{"formula": "SSiTe", "sg": "#166", "xc": "rev-vdW-DF2", "DOS near E_F (about ±0.2 eV) [states/eV per atom]": 0.345}
{"formula": "Hf2SeTe3", "sg": "#8", "xc": "r2SCAN+D3(BJ)", "mass per unit volume [g cm⁻³]": 7.649, "mean distance to the closest neighbouring atom [Å]": 2.773, "lattice parameter a [Å]": 14.99, "b lattice parameter [Å]": 3.918, "c [Å]": 6.786, "conventional unit-cell parameter β [degrees]": 116.9}
{"formula": "HLaS2", "sg": "#11", "case": "under uniaxial strain of -1% in the [100] direction", "xc": "HSE06", "atomic volume [A^3/atom]": 22.3}
{"formula": "HfWSe2Te2", "sg": "P-6m2", "xc": "BEEF-vdW", "atomic volume [A^3/atom]": 26.3}
{"formula": "Cu2GeMgO4", "sg": "#82", "xc": "r2SCAN", "ΔH_f [eV per atom]": -1.48}
{"formula": "CdF6Tl2Zn", "sg": "#123", "case": "biaxial ε_∥ = +2.4%, (001) plane", "xc": "DD-RSH-CAM+SOC", "theoretical energy gap [eV]": 6.40}
{"formula": "HfTe6Ti2", "sg": "#162", "case": "biaxial ε_∥ = -3%, (0001) plane", "xc": "r2SCAN+D3(BJ)", "atomic volume [A^3/atom]": 27.4}
{"formula": "Al2NbSe8Ta", "sg": "#71", "xc": "PBEsol", "DOS near E_F (about ±0.4 eV) [states/eV per atom]": 0.256}
{"formula": "PdTe2", "sg": "#164", "case": "under uniaxial strain of +2% in the [11-20] direction, other dimensions fixed", "xc": "PBEsol", "remark": "without LO-TO splitting", "top zone-centre optical mode [1/cm]": 180}
{"formula": "AgGa2Zr", "sg": "#123", "xc": "SevenNet-l3i5 (machine-learned potential)", "C44 [GPa]": 25.75, "Poisson's ratio (Hill)": 0.384, "polycrystalline longitudinal sound velocity [km s⁻¹]": 3.989, "transverse sound velocity v_t of the polycrystalline aggregate [km s⁻¹]": 1.732, "Debye temperature from elastic wave velocities [K]": 222.3}
{"formula": "Mg6CdZnS8", "sg": "P4/mmm", "xc": "HSE06", "ΔH_f [eV per atom]": -1.35}
{"formula": "BaBiCaF", "sg": "#129", "xc": "r2SCAN", "CBM effective mass [m_e]": 0.70}
{"formula": "Al2Ba2MgO6", "sg": "#166", "xc": "HSE06+BSE", "refractive index n at 589 nm with electron-hole interaction": 2.012}
{"formula": "CuRhTi", "sg": "#15", "xc": "r2SCAN+SOC", "atomic volume [A^3/atom]": 13.8}
{"formula": "O2Sn", "sg": "#12", "xc": "rigid-ion Morse (force field)", "atomic volume [A^3/atom]": 13.7, "experiment": "O2Sn (P42/mnm): volume = 11.91 Å³/atom (diffraction)"}
{"formula": "MnCrAl", "sg": "P4/nmm", "xc": "HSE06", "C33 [GPa]": 335.2, "C44 [GPa]": 144.2, "Poisson's ratio (Hill)": 0.220, "polycrystalline longitudinal sound velocity [km s⁻¹]": 7.895, "transverse sound velocity v_t of the polycrystalline aggregate [km s⁻¹]": 4.732, "Debye temperature from elastic wave velocities [K]": 686.1}
{"formula": "Pb2Te5", "sg": "#12", "xc": "PBEsol", "atomic volume [A^3/atom]": 34.1}
{"formula": "Pt2Se3Te3Ti", "sg": "#156", "case": "lattice fixed to that of HfPt2Se3Te3", "xc": "r2SCAN+D3(BJ)", "remark": "without LO-TO splitting", "top zone-centre optical mode [1/cm]": 269}
{"formula": "Mg2Cd2ZnTe5", "sg": "R3m", "xc": "PBEsol", "lowest zone-center optical phonon frequency (negative if imaginary) [1/cm]": 20.25}
{"formula": "Cl2Ti", "sg": "#160", "xc": "rVV10", "remark": "without LO-TO splitting", "top zone-centre optical mode [1/cm]": 378}
{"formula": "CsAuF5", "sg": "C2/m", "xc": "r2SCAN", "remark": "without LO-TO splitting", "top zone-centre optical mode [1/cm]": 601}
{"formula": "rutile-type IrO2", "case": "under uniaxial strain of -1.5% in the [001] direction", "xc": "LAK", "atomic volume [A^3/atom]": 11.0, "experiment": "unstrained IrO2 (P42/mnm): volume = 10.68 Å³/atom (diffraction)"}
{"formula": "K4H2ClBr", "sg": "P2/m", "case": "-1.5% biaxial strain in the (001) plane", "xc": "PBEsol+D3", "remark": "without LO-TO splitting", "top zone-centre optical mode [1/cm]": 631}
{"formula": "AlCl5H2", "sg": "#1", "xc": "HSE06+D3", "atomic volume [A^3/atom]": 25.6}
{"formula": "Cd2Zn3Se3TeS", "sg": "Cm", "xc": "r2SCAN", "atomic volume [A^3/atom]": 25.3}
{"formula": "Ni5Pd", "sg": "#65", "xc": "r2SCAN+rVV10", "theoretical energy gap [eV]": 0.00}
{"formula": "CoP", "sg": "#109", "xc": "TASK", "theoretical energy gap [eV]": 0.00}
{"formula": "CaLa2Al2", "sg": "Cmmm", "xc": "HISS", "DOS near E_F (about ±0.2 eV) [states/eV per atom]": 1.017}
{"formula": "Cd5SnS4Se2", "sg": "P-3m1", "xc": "PET-OMAD-S (machine-learned potential)", "Voigt–Reuss–Hill shear modulus [GPa]": 30.41, "Young's modulus (Voigt–Reuss–Hill average) [GPa]": 79.77, "C11 [GPa]": 110.8, "C12 [GPa]": 50.21, "C13 [GPa]": 53.12, "C33 [GPa]": 101.3}
{"formula": "Gd3SeTe2", "sg": "#164", "xc": "HSE06+SOC", "remark": "not the ground state", "theoretical energy gap [eV]": 0.00}
{"formula": "InNi5", "sg": "#65", "xc": "PBEsol", "polycrystalline longitudinal sound velocity [km s⁻¹]": 5.516, "transverse sound velocity v_t of the polycrystalline aggregate [km s⁻¹]": 2.794, "Debye temperature from elastic wave velocities [K]": 410.1}
{"formula": "NbRh3", "sg": "Pm-3m", "xc": "PBEsol", "atomic volume [A^3/atom]": 14.2, "experiment": "volume = 14.43 Å³/atom (diffraction)"}